Simulation summary

crystal  symmetry  system  functional  remark  result  measured
CaMg$_5$Bi$_4$  P$\bar{3}$m1, trigonal  -  DFT (PBEsol)  -  min. optical phonon freq. at Γ (imag. as negative) 33.06 cm^-1; lattice thermal conductivity at room temperature, averaged over x, y and z 1.516 W/m-K; in-plane (⊥ c) lattice thermal conductivity at room temperature 1.399 W/m-K; κ$_L$ along the c axis at room temperature 1.748 W/m-K; average κ$_L$ at room temperature (isotopically pure) 1.521 W/m-K  -
RuCuAl$_2$  Cmmm, orthorhombic  -  r2SCAN meta-GGA  -  volume 13.1 Å3/atom  -
Nb$_2$Co  Fmmm, orthorhombic  -  DFT (PBEsol)  -  crystal density 9.013 g/cm³; mean nearest-neighbour distance 2.534 angstrom; cell length a 3.601 angstrom; unit-cell edge length b 4.207 angstrom; c-axis length 11.91 angstrom; average of the 12 shortest interatomic distances from the Co site 2.687 angstrom  -
H2P2ZrO6  P-3m1  -  rVV10  -  volume 12.8 Å3/atom  volume 12.89 Å³/atom (diffraction)
C1b MnRhSb  -  -  DFT (PBEsol)  -  net magnetic moment μ 1.07 μB/atom  saturation moment per atom 1.21 μB (C1_b half-Heusler)
ordered CdS$_{0.2}$Se$_{0.6}$Te$_{0.2}$  R3m, rhombohedral  -  Stillinger-Weber (force field)  without LO-TO splitting  highest optical phonon frequency at Γ 351 cm^-1  -
Cu$_2$IrAg  P4/mmm, tetragonal  -  AM05  -  density of states within about 0.2 eV of the Fermi energy 0.598 states/eV per atom  -
ordered Hg$_{0.25}$Mg$_{0.75}$Te  Amm2, orthorhombic  uniaxial [001] strain of -1%  DFT (PBEsol)  doubtful  mean electronic dielectric constant ε$_∞$ 7.353; direction-averaged n(0) 2.712  -
ordered Mg$_{0.6}$Zn$_{0.2}$Cd$_{0.2}$  Imm2, orthorhombic  under 1.5 GPa pressure  LAK  -  density of states within about 0.2 eV of the Fermi energy 0.264 states/eV per atom  -
Zr$_3$SSe$_5$  P3m1, trigonal  -  rVV10  without LO-TO splitting  highest optical phonon frequency at Γ 296 cm^-1  -
Cu$_3$O  P$\bar{3}$1m, trigonal  -  DFT (PBEsol)  -  min. optical phonon freq. at Γ (imag. as negative) 105.2 cm^-1  -
CrCu$_3$Te$_4$  P$\bar{4}$3m, cubic  -  MS-B86bl  -  volume 25.9 Å3/atom  -